Simulation summary

At the DFT-PBE level, Ti₂NbMoN₄ (P3m1, trigonal) (-0.5% [1-100] uniaxial strain) shows a density of states N(E) averaged over approximately EF ± 0.2 eV of 0.642 states/eV per atom, an elastic strain energy of 0.306 meV/atom and a uniaxial stress (tension positive) of -1.853 GPa. At the DFT-PBE level, CoNi3Si4 (Pm) (at 4 GPa) shows an a of 5.219 angstrom, a b-axis lattice constant of 3.179 angstrom, a lattice constant c of 5.704 angstrom, a D_calc of 6.094 g/cc, an avg. NN distance rNN of 2.269 angstrom and a minimum first-shell distance around Si of 2.255 angstrom. At the MACE-MPA-0 (machine-learned potential) level, VB₂ (P6₃/mmc, hexagonal) shows a K0 of 313 GPa. Measurements on VB2 (P6/mmm) find a bulk modulus of 262 GPa (high-pressure X-ray diffraction). At the DFT (LDA) level, HMnO₂ (P2₁/c, monoclinic) (+1.5% [100] uniaxial strain) shows an a of 5.114 angstrom, a b-axis lattice constant of 4.703 angstrom, a lattice constant c of 5.031 angstrom, a D_calc of 5.303 g/cc, an avg. NN distance rNN of 1.372 angstrom and a minimum first-shell distance around O of 1.165 angstrom. Experiment gives unstrained HMnO2 (manganite (γ), P21/c) a density of 4.3 g/cm³. At the DFT-PBEsol level, Ge3Sn2C3 (P3m1) shows a density of states N(E) averaged over approximately EF ± 0.2 eV of 0.314 states/eV per atom. At the BLYP level, In₅N₂P₃ (Cm, monoclinic) (biaxial ε∥ = -3%, (11-20) plane) shows a calculated bandgap of 0.00 eV. At the PET-MAD-S 1.6 (machine-learned potential) level, YPd₃Ge (P4mm, tetragonal) (under biaxial strain of +3% in the (001) plane, other dimensions fixed) shows an elastic strain energy of 23.15 meV/atom and a mean biaxial stress (tension positive) of 6.313 GPa. At the PBE+D3(BJ) level, TaMo₃S₅Se₃ (Pm, monoclinic) (+0.75% [001] uniaxial strain) shows a largest S–ligand distance in the first coordination shell of 2.438 angstrom and a ⟨ε⊥⟩ of -0.035 %. According to WC, Ba₂ZrSnO₆ (P4/mmm, tetragonal) (under biaxial strain of +3% in the (100) plane, other dimensions fixed) has a calculated minimum vertical band gap of 1.637 eV. Experiment gives unstrained BaZr0.5Sn0.5O3 (alloy, Pm-3m) a band gap of 4.2 eV (UV-vis diffuse reflectance at room temperature). According to DFT-PBEsol, SnSi₃O₈ (C2, monoclinic) has a Hill shear modulus of 22.55 GPa and a Young's modulus (Voigt–Reuss–Hill average) of 38.71 GPa. At the DFT-PBE level, MoIrSi (F-43m, cubic) shows a density of states N(E) averaged over approximately EF ± 0.2 eV of 0.750 states/eV per atom, an average vF of 3.719 10⁵ m/s, a Hill shear modulus of 66.28 GPa, a Young's modulus (Voigt–Reuss–Hill average) of 180.6 GPa, an elastic stiffness constant C11 of 284.2 GPa and an elastic stiffness constant C12 of 186.6 GPa. According to DFT-PBE, Ru2RhAl3 (Pmmm) has a volume per atom of 13.5 Å3/atom. According to PBE+D3(BJ), 2H-WSSe (P6₃mc, hexagonal) has a ΔHf of -0.75 eV/atom. At the DFT-PBEsol level, L12-ordered Fe₃Pd (remark: doubtful) shows an average vF of 2.931 10⁵ m/s. At the rev-vdW-DF2 level, GeBi₂Sb₂Te₇ (P-3m1, trigonal) shows a ΔHf of -0.17 eV/atom. According to MACE-MPA-0+D3(BJ) (machine-learned potential), Sc2GeSiO7 (Cm) (+3% biaxial strain in the (001) plane, other dimensions held) has an elastic strain energy of 21.55 meV/atom and a mean biaxial stress (tension positive) of 9.022 GPa. At the DFT-PBEsol level, Sr₄CuCoN₄ (C2/m, monoclinic) (biaxial ε∥ = +0.5%, (001) plane) shows a volume per atom of 17.7 Å3/atom. At the Stillinger-Weber (force field) level, Cd₄S₃Te (P3m1, trigonal) (biaxial ε∥ = -3.6%, (0001) plane) shows a lowest zone-center optical phonon frequency (negative if imaginary) of 48.89 cm⁻¹. According to DFT-r2SCAN, ZrW₂TiSi₄ (Pmm2, orthorhombic) (at 4 gigapascals) has a volume per atom of 15.2 Å3/atom. According to DFT-PBEsol, HfZr3Mo2N6 (P-3m1) has a ΔHf of -1.20 eV/atom. According to DFT-PBEsol, TaPtNi₂Si₄ (Pm, monoclinic) has a volume per atom of 13.4 Å3/atom. According to DFT-r2SCAN, Lu (P6₃/mmc, hexagonal) (biaxial ε∥ = +1%, (0001) plane) has an a of 3.543 angstrom, a lattice constant c of 5.448 angstrom, a D_calc of 9.811 g/cc, an avg. NN distance rNN of 3.407 angstrom, a minimum first-shell distance around Lu of 3.407 angstrom and a largest Lu–ligand distance in the first coordination shell of 3.543 angstrom. In the lab, unstrained Lu (P63/mmc) shows a = 3.503 Å. In the lab, unstrained Lu (hexagonal, P63/mmc) shows a density of 9.84 g/cm³ (298 K). At the DFT-r2SCAN level, NbP (Fm-3m, cubic) shows a calculated bandgap of 0.00 eV. Measurements on NbP (I41md) find a band gap of 0 eV (a metal, no gap). At the PW91 level, a 2D sheet of In₄TeS₃ shows a calculated bandgap of 1.75 eV. At the DFT-r2SCAN level, SrCaSi (Pnma, orthorhombic) shows a volume per atom of 30.4 Å3/atom. When SrCaSi (Pnma) is measured, the volume is 30.63 Å³/atom (diffraction). According to DFT-PBE, SrGaGeH (P3m1) has a lowest zone-center optical phonon frequency (negative if imaginary) of 107.8 cm⁻¹. According to optB88-vdW, WOSe (P-6m2) has a volume per atom of 15.9 Å3/atom. At the DFT-PBEsol level, a 2D sheet of Mo₂SSe₃ (remark: doubtful) shows an EA of 4.07 eV. At the SevenNet-0 (machine-learned potential) level, HfZr4Se10 (I4/m) (remark: without LO-TO splitting) shows a highest Γ-point phonon frequency of 188 cm⁻¹. According to GLLB-SC, layered LiCoO₂ (R-3m, rhombohedral) (biaxial ε∥ = -0.5%, (11-20) plane) has a calculated minimum vertical band gap of 2.594 eV. According to optB88-vdW, WMoTe₄ (P-6m2, hexagonal) (biaxial ε∥ = +3%, (0001) plane) has a volume per atom of 28.1 Å3/atom. According to DFT-PBE, Al₃NP₂ (P3m1, trigonal) (biaxial ε∥ = -3%, (0001) plane) (remark: doubtful: the smearing may have much effect on the result; without LO-TO splitting) has a highest Γ-point phonon frequency of 656 cm⁻¹.